Calculated properties

r²SCAN+U+rVV10 run on Ni₂Mn₃O₈ (space group C2/m, no. 12) finished: ΔEf = -1.66 eV/atom
r²SCANh run on CuZn₂AlTe₄ (space group I-42m, no. 121) finished: ΔEf = -0.56 eV/atom
r2SCAN run on GaSiO3 (space group P1) finished: ΔEf = -2.41 eV/atom
r²SCAN+rVV10 run on BaSn₂Bi (space group P4/mmm, no. 123) finished: ΔEf = -0.45 eV/atom
r2SCAN run on YPd₄As₂ (space group P4₂/mnm, no. 136) finished: ΔEf = -0.78 eV/atom
PBEsol run on Zr4Co2N (space group Fd-3m) finished: ΔEf = -0.79 eV/atom
r²SCAN+rVV10 run on Sc₃PbN (space group Pm-3m, no. 221), spin-unpolarized finished: ΔEf = -1.23 eV/atom
r²SCAN+U run on CoSO4 (space group Cmcm) finished: ΔEf = -1.55 eV/atom; vs experiment: formation enthalpy = -888 kJ/mol, or -1.534 eV/atom (powder, 298.15 K, calorimetry)